Compound; Space group; Case; Method; Remark; Result; experiment
ScTa5C5; C2/m; -; r2SCAN; -; net magnetic moment μ 0.00 μB/atom; -
monoclinic Zn4Cu2Sr9O14; #12; -; HSE06; -; "calculated smallest direct gap 3.67 eV; ρ_calc 5.19 g/cm3; E_hull (compound itself excluded from the hull) -12 meV/atom"; -
orthorhombic Ti2CaSrO6; #26; -; r2SCAN; -; formation energy -3.44 eV/atom; -
HgF2; Fm-3m; -; r2SCAN; -; average volume per atom 14.2 A^3/atom; volume 14.17 Å³/atom (diffraction)
orthorhombic Lu3SbO7; #63; -; HSE06; -; calculated smallest direct gap 4.93 eV; -
NbAsTe; Immm; -; r2SCAN; -; average volume per atom 21.4 A^3/atom; -
PbTm2Se4; Pnma; -; r2SCAN+rVV10; -; formation energy -1.73 eV/atom; -
triclinic Ga27As26N; #1; niobium-on-gallium substitution; the study of a defect in HSE06 (with r2SCAN's lattice and size correction); -; "E_C − E_D (HSE06) 0.79 eV; HSE06 trap depth of the deepest defect level, relative to the nearest band edge 0.26 eV"; -
rhombohedral Al3O3N; #166; sodium at an interstitial site; r2SCAN; may include the filling of a band; voltage on addition of one Na atom -6.95 V; -
monoclinic K2GeSe4; #14; -; r2SCAN+rVV10; -; net magnetic moment μ 0.00 μB/atom; -
orthorhombic Ag5Pd6Sb; #71; -; r2SCAN; -; "ρ_calc 10.98 g/cm3; E_hull (compound itself excluded from the hull) -2 meV/atom; cohesive energy of the solid 3.65 eV/atom; total density of states (TDOS) at E_F 0.26 per eV per atom"; -
orthorhombic CaZrO3; Pnma; -; r2SCAN, with faces that a learned potential relaxed and DFT didn't; -; formation energy of a 5 nm nanoparticle from MLIP-relaxed slabs (no DFT relaxation) -3.438 eV/atom; -